First-principles data

crystal	symmetry	case	theory	result	lab value
Cd5S2SeTe2	I-4m2	-1.2% uniaxial strain along [001]	DFT-PBE	theoretical bandgap energy 0.4 eV	-
quartz-type AlAsO4	-	ε_biax = +3% in the (0001) plane	DFT-PBE	a-axis length 5.291 Å; c 11.32 Å; D_calc 3.010 g/cc; avg. NN distance rNN 1.721 Å; minimum distance from As to its nearest neighbors 1.708 Å; maximum first-shell bond length around arsenic 1.712 Å	unstrained AlAsO4 (P3221): a = 5.027, c = 11.213 Å (293 K, X-ray diffraction); unstrained AlAsO4 (trigonal, P3121): density 3.36 g/cm³ (293 K, X-ray density)
La2ScAlO6	C2/m	+3% biaxial strain in the (100) plane	revPBE	theoretical minimum direct band gap 3.842 eV	-
VPtNi	Pmmm	+3% biaxial strain in the (001) plane	DFT-PBEsol	theoretical bandgap energy 0.0 eV	-
NiAs-type MoN	-	-	DFT-PBE	electronic density of states near the Fermi level (within about 0.2 eV) 0.487 states/eV per atom; average Fermi velocity 6.843 10⁵ m/s	-
BiI3	P-31m, No. 162	-	hybrid DFT (HSE06)	theoretical bandgap energy 2.8 eV	BiI3 (R-3): band gap 1.7 eV
hexagonal La2O3	-	biaxially strained by +3% in the (0001) plane, cell otherwise fixed	DFT-PBE	E(ε) − E(0) 26.02 meV atom⁻¹; direction-averaged in-plane stress σip (positive for tension) 8.008 GPa	-
Pb2AsTaO6	Amm2, No. 38	+2% strain applied along the [001] axis	PET-OMAD-S (machine-learned potential)	volume per atom 15 A^3/atom	-